DFT results

orthorhombic In$_3$Ga$_3$PAs$_5$ in Pmm2, no. 25
functional: PET-OMat-S (machine-learned potential)
V/N: 26 Å³/atom

cubic intermetallic MgIn$_3$ in Pm$\bar{3}$m, no. 221
functional: PBEsol
V/N: 24 Å³/atom

rhombohedral bismuth ruthenium aluminum oxide BiRu$_2$AlO$_6$ in R3, no. 146
functional: PBE
V/N: 12 Å³/atom

orthorhombic Ca$_3$Mn$_2$O$_7$ in Cmc2$_1$, no. 36, -1.5% uniaxial strain along [001]
functional: PET-OMat-S (machine-learned potential)
V/N: 12 Å³/atom
measured: unstrained Ca3Mn2O7 (Cmc21): volume = 11.10 Å³/atom (298 K, diffraction)

tetragonal ordered In$_{0.5}$Ga$_{0.5}$Bi in P4/mmm, no. 123, +1.5% biaxial strain in the (001) plane
functional: LDA
V/N: 26 Å³/atom

Cd5S3Se2 in R3m, at 4 GPa
functional: vdW-DF2
V/N: 27 Å³/atom

LaLuAl2O6 in Imm2
functional: SevenNet-0 (machine-learned potential)
V/N: 11 Å³/atom

monoclinic niobium vanadium tungsten sulfide NbVWS$_8$ in Cm, no. 8, at 1 GPa
functional: r2SCAN+D3(BJ)
V/N: 26 Å³/atom

HfTi6N7 in C2/m, -0.8% uniaxial strain along [001]
functional: SevenNet-0 (machine-learned potential)
V/N: 10 Å³/atom

Hf2ZrGeSi2N8 in C2
functional: PBEsol
V/N: 12 Å³/atom

rhombohedral silver iron fluoride Ag$_5$FeF$_8$ in R$\bar{3}$m, no. 166
functional: PBE+U
V/N: 17 Å³/atom

hexagonal intermetallic CeIr$_5$ in P6/mmm, no. 191, at 5 GPa
functional: r2SCAN
V/N: 17 Å³/atom
measured: CeIr5 (P6/mmm) at ambient pressure: volume = 17.43 Å³/atom (diffraction)

trigonal CdZnSSe in P3m1, no. 156, -0.5% biaxial strain in the (0001) plane
functional: PBE
V/N: 25 Å³/atom

MgAuF3 in Pm-3m
functional: r2SCAN
V/N: 12 Å³/atom

10H-SiC in P3m1, no. 156, -2.4% uniaxial strain along [0001]
functional: GFN1-xTB (tight binding)
V/N: 11 Å³/atom
measured: unstrained SiC (P3m1): volume = 10.34 Å³/atom (diffraction)

trigonal ordered GeS$_{1.4}$Se$_{0.6}$ in P3m1, no. 156
functional: PBE+D3(BJ)
V/N: 20 Å³/atom